{"formula": "CuAl2-type CuIn₂", "xc": "HSE", "N(E) within ~0.2 eV of EF [states/eV per atom]": 0.318}
{"formula": "HgPdF₆", "sg": "R-3", "xc": "HSE", "calculated direct band gap [eV]": 3.644}
{"formula": "SnPb4S2Te3", "sg": "Cm", "xc": "r²SCAN", "lowest Γ-point phonon frequency excluding acoustic modes (imaginary reported as negative) [cm^-1]": 27.99}
{"formula": "Co₃Mn", "sg": "Pm-3m", "xc": "LAK", "ΔEf [eV atom⁻¹]": -0.08}
{"formula": "KNaCu2Br4", "sg": "I222", "xc": "GW (G0W0@r2SCAN)", "calculated bandgap [eV]": 3.73}
{"formula": "cubic CdSe", "sg": "F-43m", "case": "-1.2% biaxial strain in the (110) plane", "xc": "r²SCAN", "D_calc [g/cm³]": 5.561, "mean NN distance [Å]": 2.645, "minimum first-shell distance around Se [Å]": 2.645, "longest center-to-vertex distance in the Se coordination polyhedron [Å]": 2.651, "strain perpendicular to the (110) plane [%]": 1.248, "experimental value": "unstrained CdSe (zincblende, F-43m): density 5.67 g/cm³"}
{"formula": "V₄NbZr", "sg": "F-43m", "case": "-1% uniaxial strain along [111]", "xc": "PET-OMAD-S (machine-learned potential)", "E_strain [meV atom⁻¹]": 0.141, "uniaxial normal stress (compression negative) [GPa]": -0.275}
{"formula": "W2RhNi", "sg": "Pmm2", "xc": "optB86b-vdW", "calculated bandgap [eV]": 0.00}
{"formula": "gamma-GaSe", "case": "-0.8% uniaxial strain along [11-20]", "xc": "BEEF-vdW", "remark": "doubtful: the differences between the cells may be largely numerical noise or rounding", "lowest Γ-point phonon frequency excluding acoustic modes (imaginary reported as negative) [cm^-1]": 58.00}
{"formula": "CdS", "sg": "R3m", "xc": "r²SCAN", "lowest Γ-point phonon frequency excluding acoustic modes (imaginary reported as negative) [cm^-1]": 25.61, "orientationally averaged electronic relative permittivity εr,∞": 5.465, "long-wavelength refractive index n∞ averaged over polarisation directions": 2.338, "experimental value": "CdS (P63mc): electronic permittivity 5.32; CdS (wurtzite, P63mc): refractive index 2.529"}
{"formula": "CdHgZn2Se4", "sg": "P3m1", "xc": "Stillinger-Weber (force field)", "modulus of rigidity (Hill average) [GPa]": 26.55, "Hill-averaged Young's modulus [GPa]": 69.38, "single-crystal elastic constant C11 [GPa]": 106.3, "single-crystal elastic constant C12 [GPa]": 45.22, "single-crystal elastic constant C13 [GPa]": 36.84, "single-crystal elastic constant C33 [GPa]": 90.77}
{"formula": "InIr₇", "sg": "Fm-3m", "xc": "r²SCAN", "volume per atom [Å^3/atom]": 14.7}
{"formula": "HfS2", "sg": "Fd-3m", "xc": "HSE06+D3(BJ)", "calculated direct band gap [eV]": 1.339}
{"formula": "Nb4InC2O", "sg": "P-6m2", "xc": "SevenNet-l3i5 (machine-learned potential)", "modulus of rigidity (Hill average) [GPa]": 65.04, "Hill-averaged Young's modulus [GPa]": 175.7, "single-crystal elastic constant C11 [GPa]": 293.6, "single-crystal elastic constant C12 [GPa]": 143.3, "single-crystal elastic constant C13 [GPa]": 146.4, "single-crystal elastic constant C33 [GPa]": 302.7}
{"formula": "Sc3BiSeTe5", "sg": "Cm", "xc": "r2SCAN+SOC", "remark": "doubtful", "effective mass of electrons [m0]": 0.65}
{"formula": "CaLaAgS3", "sg": "P21/m", "xc": "DFT-LDA", "remark": "doubtful: it includes the strain energy of another functional's geometry", "ΔEf [eV atom⁻¹]": -1.73}
{"formula": "half-Heusler PtHfGe", "xc": "SCAN", "calculated direct band gap [eV]": 1.550}
{"formula": "Hf₂ScB₆", "sg": "P6/mmm", "xc": "PET-OMat-S (machine-learned potential)", "lowest Γ-point phonon frequency excluding acoustic modes (imaginary reported as negative) [cm^-1]": 173.7}
{"formula": "Mo₂W₄HfTa", "sg": "P-4m2", "xc": "r2SCAN+D3(BJ)", "volume per atom [Å^3/atom]": 16.3}
{"formula": "AlBAs2", "sg": "R3m", "xc": "CAM-B3LYP", "volume per atom [Å^3/atom]": 18.1}
{"formula": "GaSr₂Si₃", "sg": "Pmm2", "xc": "GGA-PBEsol", "ΔEf [eV atom⁻¹]": -0.45}
{"formula": "VSe2", "sg": "R-3m", "case": "on the lattice of TaSe2", "xc": "rVV10", "N(E) within ~0.2 eV of EF [states/eV per atom]": 0.616, "avg. Fermi velocity vF [10⁵ m/s]": 1.403, "spin polarization around the Fermi energy [%]": 71.03, "maximum atom-resolved spin moment [μ_B]": 1.160}
{"formula": "PtAg2Au", "sg": "P4/mmm", "xc": "HSE12", "N(E) within ~0.4 eV of EF [states/eV per atom]": 0.231}
{"formula": "2H-WS₂", "case": "+2% uniaxial strain along [1-100]", "xc": "GFN1-xTB (tight binding)", "remark": "doubtful: it relaxed to a cell whose proportions differ from the given one's by over 8%", "calculated direct band gap [eV]": 2.004, "experimental value": "WS2 (P63/mmc): smallest direct gap 1.97 eV (roughly, as the A exciton's energy, at an unstated temperature, by spectroscopic ellipsometry, on exfoliated multilayer flakes)"}
{"formula": "ordered Al₀.₂₅In₀.₇₅P", "sg": "P-43m", "case": "-3% uniaxial strain along [111], other dimensions held", "xc": "HSE", "calculated direct band gap [eV]": 2.103, "experimental value": "Al0.25In0.75P (alloy, P63mc): band gap 2.05 eV (nanostructure, 300 K, cathodoluminescence)"}
{"formula": "SnZnAuRu", "sg": "F-43m", "xc": "r2SCAN+SOC", "ΔEf [eV atom⁻¹]": 0.11}
{"formula": "ordered Hf₀.₂₅Zr₀.₇₅Br₂", "sg": "R3m", "xc": "DD-PBE0", "calculated direct band gap [eV]": 1.166}
{"formula": "Zn₂GeSiN₄", "sg": "I-42m", "xc": "LAK", "effective mass of electrons [m0]": 0.28}
{"formula": "CdBeGe₂As₄", "sg": "I-4", "xc": "r²SCAN", "lowest Γ-point phonon frequency excluding acoustic modes (imaginary reported as negative) [cm^-1]": 70.87}
{"formula": "InZnCa₄", "sg": "P4/mmm", "xc": "r²SCAN", "(ρλ)_c [10⁻¹⁶ Ω m²]": 15.79}
{"formula": "Al₂AuAgLa₈", "sg": "I4/mmm", "case": "+3% shear strain between [100] and [001]", "xc": "AM05", "N(E) within ~0.4 eV of EF [states/eV per atom]": 1.078}
{"formula": "Sr2CoZnO2Se2", "sg": "P3m1", "xc": "r2SCAN+rVV10", "remark": "not the ground state", "volume per atom [Å^3/atom]": 20.1}